DFT results

Crystal & Symmetry & Case & experimental value & Functional & Volume [Å³/atom] \\
\hline
SbAsSe4 & P-1 & - & - & PET-OMAD-S+D3(BJ) (machine-learned potential) & 23.7 \\
Li$_{2}$GaMnSe$_{4}$ & P2/m, No. 10 & - & - & r2SCAN & 19.1 \\
Ba$_{2}$CuSi$_{2}$O$_{7}$ & P-42$_{1}$m, No. 113 & at 6 GPa & Ba2CuSi2O7 (P-421m) at ambient pressure: volume 15.19 Å³/atom (diffraction) & r2SCAN+rVV10 & 14.3 \\
NiCu & Pm-3m, No. 221 & - & - & r2SCAN & 10.9 \\
MoWO6 & P4mm & - & - & r2SCAN & 14.1 \\
Pt$_{2}$MnGa & Fm-3m, No. 225 & - & - & TPSS & 14.7 \\
BaAs$_{3}$ & C2/m, No. 12 & -1% uniaxial strain along [001] & - & r2SCAN & 27.9 \\
Zn2InSn2 & I4/mmm & - & - & r2SCAN+SOC & 23.5 \\
AgBC$_{4}$N$_{4}$ (silver tetracyanoborate) & P-43m, No. 215 & - & - & PBEsol & 18.3 \\
TaRu$_{3}$ & I4/mmm, No. 139 & - & - & OFR2 & 14.4 \\
lonsdaleite (carbon) & - & - & volume 5.56 Å³/atom (diffraction) & GFN1-xTB (tight binding) & 5.6 \\
Ni$_{6}$AlS$_{2}$ & I4mm, No. 107 & - & - & r2SCAN & 12.2 \\